Simulation summary

1. α-Ga2O3 [R-3c]: PBEsol+D3(BJ) computed VBM–CBM gap 2.81 eV; vs experiment: band gap 5.1 eV (α, corundum)
2. A15 V3Ir [Pm-3n], +3% uniaxial strain along [001], other dimensions held: r2SCAN+SOC computed VBM–CBM gap 0.00 eV; vs experiment: unstrained V3Ir (A15, Pm-3n): band gap 0 eV (a metal, no gap)
3. InRh [P6₃/mmc], in the PdIn lattice: SCAN+rVV10 computed VBM–CBM gap 0.00 eV
4. ZnGeAs2 [Pna21]: DFT-r2SCAN computed VBM–CBM gap 0.68 eV; vs experiment: ZnGeAs2 (I-42d): band gap 1.16 eV (thermal gap, extrapolated to 0 K, conductivity)
5. ZnK₂MgF₆ [Fm3̄m]: optB86b-vdW computed VBM–CBM gap 5.75 eV
6. NbTa₂C₃ [P4/nmm]: DFT-HSE06 computed VBM–CBM gap 0.00 eV
7. Sr₄Te₃ [R3̄m], +2% [112̄0] uniaxial strain: DFT-PBEsol computed VBM–CBM gap 0.00 eV
8. L12 trinickel silicide, strained +6.75% in shear between [110] and [001]: HSE12s computed VBM–CBM gap 0.00 eV; vs experiment: unstrained Ni3Si (Pm-3m): band gap 0 eV (metallic, no gap)
9. Zn₂MgO₃ [P3m1], +3% (0001) biaxial strain: CAM-B3LYP computed VBM–CBM gap 6.00 eV; vs experiment: Zn2MgO3 (alloy, P63mc): band gap 3.99 eV (film, optical transmission)
10. SbP₃O₄F₄ [P1]: RS-DDH computed VBM–CBM gap 5.92 eV
11. Mg₂NaCsAs₂ [P4mm], in the CsNaMg₂P₂ lattice: DFT-r2SCAN computed VBM–CBM gap 1.31 eV
12. ZnSr₂Te₂F₂ [P4̄m2]: DD-RSH-CAM computed VBM–CBM gap 3.27 eV